{"compound": "trigonal LaZrCo₂Si₂", "space_group": "P-3m1", "method": "DFT (r2SCAN)", "density of electronic states g(E) within roughly 0.4 eV on either side of the Fermi level [states/eV per atom]": 0.751}
{"compound": "hexagonal AuIn₂", "space_group": "P6₃/mmc", "method": "DFT (PBEsol)", "density of electronic states g(E) within roughly 0.4 eV on either side of the Fermi level [states/eV per atom]": 0.346}
{"compound": "trigonal Ir₂In₃", "space_group": "P-3m1", "method": "LAK", "density of electronic states g(E) within roughly 0.4 eV on either side of the Fermi level [states/eV per atom]": 0.501}
{"compound": "monoclinic HfTiNb₄", "space_group": "C2/m", "system": "2 + 2 superlattice", "method": "DFT (r2SCAN)", "density of electronic states g(E) within roughly 0.4 eV on either side of the Fermi level [states/eV per atom]": 1.393}
{"compound": "tetragonal Pd₄NiCu₃", "space_group": "P4/mmm", "method": "hybrid DFT (HSE06)", "density of electronic states g(E) within roughly 0.4 eV on either side of the Fermi level [states/eV per atom]": 0.229, "spin polarisation of the electronic states near the Fermi level [%]": -23.05, "maximum local spin moment [Bohr magnetons]": 1.469}
{"compound": "rutile NbO₂", "method": "DFT (PBEsol)", "density of electronic states g(E) within roughly 0.4 eV on either side of the Fermi level [states/eV per atom]": 0.466}
{"compound": "cubic UPt₄Sn", "space_group": "F-43m", "method": "DFT (LDA)", "density of electronic states g(E) within roughly 0.4 eV on either side of the Fermi level [states/eV per atom]": 1.528, "spin polarisation of the electronic states near the Fermi level [%]": 63.24, "maximum local spin moment [Bohr magnetons]": 1.829}
{"compound": "monoclinic BaSiGe", "space_group": "P2/c", "system": "2 + 2 superlattice", "method": "DFT (r2SCAN)", "density of electronic states g(E) within roughly 0.4 eV on either side of the Fermi level [states/eV per atom]": 0.209}
{"compound": "rhombohedral Zr₃Ta₃Ir₂", "space_group": "R32", "method": "HSE03", "density of electronic states g(E) within roughly 0.4 eV on either side of the Fermi level [states/eV per atom]": 0.644}
{"compound": "monoclinic MoWAg₂CuAl₃", "space_group": "Pm", "system": "2 + 2 superlattice", "method": "OFR2", "remark": "doubtful: the average over energy may be far from the value at the Fermi level itself, and can even change the other way", "density of electronic states g(E) within roughly 0.4 eV on either side of the Fermi level [states/eV per atom]": 0.597}
{"compound": "triclinic ZnSnGePBi", "space_group": "P1", "method": "DFT (PBEsol)", "density of electronic states g(E) within roughly 0.4 eV on either side of the Fermi level [states/eV per atom]": 0.218}
{"compound": "B19 TiAu martensite", "method": "DFT (r2SCAN)", "density of electronic states g(E) within roughly 0.4 eV on either side of the Fermi level [states/eV per atom]": 0.744, "spin polarisation of the electronic states near the Fermi level [%]": 19.50, "maximum local spin moment [Bohr magnetons]": 0.999, "expt.": "ordered moment = 0.15 μB (orthorhombic Pmma, for Ti, neutron diffraction)"}
{"compound": "tetragonal ScTi₃P₂", "space_group": "I4mm", "method": "hybrid DFT (HSE06)", "density of electronic states g(E) within roughly 0.4 eV on either side of the Fermi level [states/eV per atom]": 0.554}
{"compound": "hexagonal YTaN₂", "space_group": "P6₃/mmc", "method": "hybrid DFT (HSE06)", "density of electronic states g(E) within roughly 0.4 eV on either side of the Fermi level [states/eV per atom]": 0.022}
{"compound": "Zr4CuAs", "space_group": "P4/mcc", "method": "DFT (LDA)", "density of electronic states g(E) within roughly 0.4 eV on either side of the Fermi level [states/eV per atom]": 0.941}
{"compound": "monoclinic Zn₄Ga₂MgAl", "space_group": "C2/m", "system": "2 + 2 superlattice", "method": "DFT (r2SCAN)", "density of electronic states g(E) within roughly 0.4 eV on either side of the Fermi level [states/eV per atom]": 0.287}
{"compound": "Cu3FeSe2S2", "space_group": "Cmm2", "system": "1 + 1 superlattice", "method": "DFT (r2SCAN)", "density of electronic states g(E) within roughly 0.4 eV on either side of the Fermi level [states/eV per atom]": 0.458, "spin polarisation of the electronic states near the Fermi level [%]": 69.53, "isotropic shear modulus μ (Hill approximation) [GPa]": 20.61, "isotropic Young's modulus in the Voigt–Reuss–Hill (VRH) scheme [GPa]": 52.64, "highest Γ-point phonon frequency of the simulation cell [cm-1]": 347.6, "maximum local spin moment [Bohr magnetons]": 3.031}
{"compound": "monoclinic Sr₂Al₂Sn₃", "space_group": "C2/m", "method": "DFT (r2SCAN)", "density of electronic states g(E) within roughly 0.4 eV on either side of the Fermi level [states/eV per atom]": 0.387}
{"compound": "cubic CdCoNiIn", "space_group": "F-43m", "method": "DFT (r2SCAN)", "remark": "not the ground state", "density of electronic states g(E) within roughly 0.4 eV on either side of the Fermi level [states/eV per atom]": 0.482, "spin polarisation of the electronic states near the Fermi level [%]": -22.48, "maximum local spin moment [Bohr magnetons]": 1.608}
{"compound": "AgRuRh2Co2", "space_group": "Pm", "system": "2 + 2 superlattice", "method": "DFT (r2SCAN)", "density of electronic states g(E) within roughly 0.4 eV on either side of the Fermi level [states/eV per atom]": 0.961, "spin polarisation of the electronic states near the Fermi level [%]": -22.92, "maximum local spin moment [Bohr magnetons]": 2.126}
{"compound": "orthorhombic HfTiCo₂B₆", "space_group": "Amm2", "system": "1 + 1 superlattice", "method": "vdW-DF2", "density of electronic states g(E) within roughly 0.4 eV on either side of the Fermi level [states/eV per atom]": 0.316}
{"compound": "rhombohedral Hf₄Ga₂BC", "space_group": "R3m", "system": "1 + 1 superlattice", "method": "optB88-vdW", "density of electronic states g(E) within roughly 0.4 eV on either side of the Fermi level [states/eV per atom]": 0.553}
{"compound": "trigonal HfVTe₄", "space_group": "P-3m1", "system": "2 + 2 superlattice", "method": "rVV10", "density of electronic states g(E) within roughly 0.4 eV on either side of the Fermi level [states/eV per atom]": 0.615, "spin polarisation of the electronic states near the Fermi level [%]": 56.53, "isotropic shear modulus μ (Hill approximation) [GPa]": 15.22, "isotropic Young's modulus in the Voigt–Reuss–Hill (VRH) scheme [GPa]": 39.66, "elastic stiffness constant C11 [GPa]": 61.40, "elastic stiffness constant C12 [GPa]": 32.37}
{"compound": "cubic MgTiIrZn", "space_group": "F-43m", "method": "LAK", "density of electronic states g(E) within roughly 0.4 eV on either side of the Fermi level [states/eV per atom]": 0.597}